Simulation summary

vacancy-ordered double perovskite Cs2SnCl6 (Fm-3m)
functional: HSE
computed least direct gap: 3.94 eV
experiment: optical gap = 4.4 eV (cubic vacancy-ordered perovskite, powder, optical absorption)

Ca3 Ga2 N4 (C2/c)
functional: HSE
computed least direct gap: 3.18 eV

Hg1 K1 S3 Sb1 (P2₁/c)
functional: HSE
computed least direct gap: 2.53 eV

F2 O1 Ta1 (C2/m)
functional: HSE06+D3
computed least direct gap: 1.42 eV
density: 7.52 g/cm³
energy above competing phases: 241 meV/atom

Cs1 I1 O6 Sb4 (P6/mmm)
functional: HSE
computed least direct gap: 3.62 eV

MgO (Fm-3m)
functional: HSE
computed least direct gap: 6.54 eV
experiment: band gap = 7.8 eV (magnesia)

TlAlS2 (C2/m)
functional: HSE
computed least direct gap: 3.37 eV
density: 4.43 g/cm³
energy above competing phases: 34 meV/atom

Cs1 K3 Se4 (C2)
functional: HSE
computed least direct gap: 2.65 eV

CsCaHfF7 (Pbcm)
functional: HSE
computed least direct gap: 8.67 eV

SrOsO5 (P212121)
functional: HSE
computed least direct gap: 2.95 eV

S7 Sb2 Zr2 (P3̄m1)
functional: HSE
computed least direct gap: 0.99 eV

I1 Na3 O1 (Pm3̄m)
functional: HSE
computed least direct gap: 3.56 eV

Cl2 Ga2 O4 Sn1 (C2/m)
functional: HSE
computed least direct gap: 2.28 eV

thallium uranate (Tl₂UO₄) (Cmce)
functional: HSE
computed least direct gap: 3.31 eV

Ca(N3)2 (Fddd)
functional: HSE
computed least direct gap: 4.78 eV
density: 2.19 g/cm³
energy above competing phases: 131 meV/atom
experiment: density = 2.2 g/cm³

InAsO4 (Cmcm)
functional: HSE
computed least direct gap: 3.72 eV

CuAlS2 (Pmc21)
functional: HSE
computed least direct gap: 2.93 eV
experiment: CuAlS2 (chalcopyrite, I-42d): band gap = 3.5 eV

AuTh2N2H (R3m)
functional: HSE
computed least direct gap: 2.26 eV

spinel CuIn₅S₈
functional: HSE
computed least direct gap: 1.24 eV
experiment: CuIn5S8 (alloy, Fd-3m): smallest direct gap = 1.62 eV (300 K, photoresponse edge of a surface barrier)

Ba3 Cl2 Mg1 S3 (P6₃/mcm)
functional: r²SCAN
computed least direct gap: 3.65 eV

Hf1 O6 Pb2 (P2₁/c)
functional: HSE06+D3
computed least direct gap: 1.43 eV
density: 9.95 g/cm³
energy above competing phases: 23 meV/atom

tin dichloride difluoride (SnCl₂F₂) (I4/mmm)
functional: HSE
computed least direct gap: 3.96 eV

H1 K1 S1 Si1 (Pnma)
functional: HSE
computed least direct gap: 2.12 eV

CuMg2O2F (R-3m)
functional: r²SCAN
computed least direct gap: 2.96 eV

zinc silicate (Zn₂SiO₄) (I4̄2d)
functional: HSE
computed least direct gap: 4.81 eV
experiment: Zn2SiO4 (willemite, R-3): band gap = 5.4 eV

rhombohedral yttrium oxyfluoride (R3̄m)
functional: r²SCAN+D4
computed least direct gap: 5.50 eV
experiment: band gap = 7.2 eV (powder)

Ba1 H6 Mg1 Ra1 (P3m1)
functional: HSE
computed least direct gap: 3.90 eV

hexagonal lanthanum oxysulfide
functional: r²SCAN
computed least direct gap: 3.57 eV

LiBiCdCl6 (P312)
functional: r²SCAN+rVV10
computed least direct gap: 3.39 eV

orthorhombic germanium monosulfide
functional: HSE06+D3
computed least direct gap: 1.77 eV
density: 4.10 g/cm³
energy above competing phases: -15 meV/atom
experiment: smallest direct gap = 1.59 eV (single crystal, 295 K, photoreflectance), density = 4.24 g/cm³ (single crystal, 298 K)

cubic sodium molybdate
functional: r²SCAN
computed least direct gap: 4.87 eV
experiment: optical gap = 4.57 eV (absorption edge from [F(R)hv]^2 plot, UV-Vis diffuse reflectance)

RhF3 (R-3c)
functional: HSE
computed least direct gap: 3.33 eV